Computed values

Within Stillinger-Weber (force field), HgZnSe2 (P3m1) is found to have a volume of 25.3 Å³ per atom.

Within PET-OMAD-S (machine-learned potential), Y₂Sc₄AlN₇ (#44) (uniaxial strain ∥ [100]: +1%) is found to have a volume of 11.8 Å³ per atom.

In₄BP₄As (#44) was studied in DFT (LDA), where its volume equals 22.3 Å³ per atom.

HfZr₂TiO₈ (#25) (at a pressure of 12 GPa) was studied in DFT (LDA), where its volume equals 9.8 Å³ per atom.

PbRu₂SnO₆ (#123) (at a pressure of 4 GPa) was studied in DFT (LDA), where its volume equals 11.5 Å³ per atom.

NiSn₄ (#68) was studied in DFT-PBE, where its volume equals 23.7 Å³ per atom.

MgSiO₃ (#72) was studied in MACE-MPA-0+D3(BJ) (machine-learned potential), where its volume equals 14.2 Å³ per atom. In the lab, MgSiO3 (Pbca) shows a volume of 10.41 Å³/atom (diffraction).

Within DFT-PBEsol, Cu (Fm-3m) (at 1.5 GPa) is found to have a volume of 11.2 Å³ per atom. As measured, Cu (Fm-3m) at ambient pressure has a volume of 11.50 Å³/atom (diffraction).

Within r2SCAN+rVV10, 1T-HfS₂ (#164) is found to have a volume of 22.2 Å³ per atom.

Pb2SnTiS6 (Amm2) was studied in DFT-PBEsol, where its volume equals 27.1 Å³ per atom.

Within PET-OMAD-S (machine-learned potential), Li₄C₂PN₃ (#38) (uniaxial strain ∥ [001]: +1.2%) is found to have a volume of 14.4 Å³ per atom.

Within PBE+U, CaCuOSe (#47) is found to have a volume of 18.8 Å³ per atom.

8H-ZnS was studied in Stillinger-Weber (force field), where its volume equals 19.7 Å³ per atom. When it is measured, the volume is 19.71 Å³/atom (8-layer polytype, diffraction).

NiPt (#166) (uniaxial strain ∥ [0001]: +2.4%) was studied in MACE-MPA-0 (machine-learned potential), where its volume equals 13.8 Å³ per atom.

Within MACE-MPA-0+D3(BJ) (machine-learned potential), Ta₃VO₁₀ (#6) (at a pressure of 4 GPa) is found to have a volume of 11.8 Å³ per atom.

FeSe (#62) was studied in DFT (LDA), where its volume equals 13.2 Å³ per atom. When FeSe (P4/nmm) is measured, the volume is 19.65 Å³/atom (293 K, diffraction).

MoFeAl₆ (#12) (-1.2% equibiaxial strain in (100)) was studied in EAM (force field) (remark: doubtful: it relaxed to a cell whose proportions differ from the given one's by over 8%), where its volume equals 16.1 Å³ per atom.

AgO₄I (#121) (+2% equibiaxial strain in (001)) was studied in PBE+D3(BJ), where its volume equals 16.3 Å³ per atom. In experiments on unstrained AgO4I (I41/a), the volume is 14.51 Å³/atom (diffraction).

TaSi₃C₄ (#8) was studied in PET-OMAD-S (machine-learned potential), where its volume equals 10.6 Å³ per atom.

Within PBE+U, Cs₆TiCrO₇ (#7) is found to have a volume of 24.8 Å³ per atom.

Within MACE-MPA-0 (machine-learned potential), ScBN₂ (#8) is found to have a volume of 9.7 Å³ per atom.

Within DFT-PBEsol, β-Si₃N₄ (#176) (at a pressure of 10 GPa) is found to have a volume of 10.1 Å³ per atom. In experiments on Si3N4 (P63/m) at ambient pressure, the volume is 10.40 Å³/atom (295 K, diffraction).

Y₂Sc₂InN₅ (#1) (P1 ordered phase, 53% dissimilar pairs) was studied in MACE-MPA-0 (machine-learned potential), where its volume equals 13.1 Å³ per atom.

PtCu₂ (#12) (+3% equibiaxial strain in (001)) was studied in MEAM (force field), where its volume equals 13.4 Å³ per atom.

Within DFT-PBEsol, sudburyite (PdSb) (#194) is found to have a volume of 20.1 Å³ per atom. In the lab, PdSb (P63/mmc) shows a volume of 20.10 Å³/atom (diffraction).

Zr₂Al₃C₄ (#194) was studied in DFT-r2SCAN, where its volume equals 12.0 Å³ per atom.

InGa₅N₆ (#156) (+1.5% equibiaxial strain in (0001)) was studied in DFT-r2SCAN, where its volume equals 12.4 Å³ per atom.

InP (#187) was studied in PET-OMAD-S (machine-learned potential), where its volume equals 21.1 Å³ per atom. In the lab, InP (F-43m) shows a volume of 25.03 Å³/atom (diffraction).

CdPtH₆ (#148) was studied in DFT-PBEsol, where its volume equals 8.9 Å³ per atom.

half-Heusler MgAuSn (#216) (at a pressure of 6 GPa) was studied in DFT-PBEsol, where its volume equals 20.6 Å³ per atom. In experiments on MgAuSn (F-43m) at ambient pressure, the volume is 21.95 Å³/atom (diffraction).

Within CHGNet 0.3.0 (machine-learned potential), KScTi2O6 (I-42m) (at 12 GPa) is found to have a volume of 10.6 Å³ per atom.

Pt₃PdSi₄ (#26) was studied in SevenNet-l3i5 (machine-learned potential), where its volume equals 15.3 Å³ per atom.